Calculated properties

DFT-PBE predicts that Li2FeP2Se6 (P312) (remark: doubtful: it includes the strain energy of another functional's geometry) has a formation enthalpy of -0.42 eV/atom.
PBE+D3(BJ) gives MoSSe3V (P3m1) (-2% biaxial strain in the (0001) plane) a calculated bandgap energy of 0.00 eV.
rev-vdW-DF2 gives MoSn2S3Se3 (P3m1) (at 0.5 GPa) a volume of 22.2 Å^3/atom.
DFT-PBEsol predicts that LaNb2O8Sc (I-4) (-3% uniaxial strain along [001]) has a cell length a of 5.224 angstrom, a length of lattice vector c of 10.59 angstrom, a ρ of 5.720 g/cm³, a nearest-neighbor distance averaged over all atoms of 1.952 angstrom, a smallest first-neighbour distance of niobium of 1.871 angstrom and a longest center-to-vertex distance in the Nb coordination polyhedron of 1.884 angstrom.
B3LYP gives Ge3SSeTe (P3m1) a calculated bandgap energy of 1.39 eV.
PBE+D3(BJ) gives Cd5Pb3Te8 (Cm) a me* of 0.23 m_0.
PET-MAD-S 1.6 (machine-learned potential) gives CHf3N5Nb3 (P2/m) (remark: without LO-TO splitting) a maximum zone-center phonon frequency (no LO-TO splitting) of 646 1/cm.
AM05 predicts that galena (PbS) (Fm-3m) (at 2 GPa) has a volume of 25.6 Å^3/atom. In experiments on PbS (Fm-3m) at ambient pressure, the volume is 26.06 Å³/atom (250 K, diffraction).
SevenNet-l3i5 (machine-learned potential) predicts that MoN2Zr (P-3m1) (+1% biaxial strain in the (11-20) plane) has a volume of 11.5 Å^3/atom.
MACE-MPA-0 (machine-learned potential) predicts that Nb3Pb2Ta3 (Pmm2) has a volume of 19.1 Å^3/atom.
DFT-PBE gives FeMn2Pt3 (Cmmm) (on the lattice of Mn2FeNi3) a near-Fermi-level density of states (DOS, window half-width ≈ 0.2 eV) of 1.076 states/eV per atom.
PET-OMAD-S (machine-learned potential) gives an atomically thin sheet of HfSe8Sn2Zr (-1.5% biaxial strain in its plane) an E(ε) − E(0) of 4.203 meV per atom and an average in-plane stress (tensile positive) of -1.117 N/m.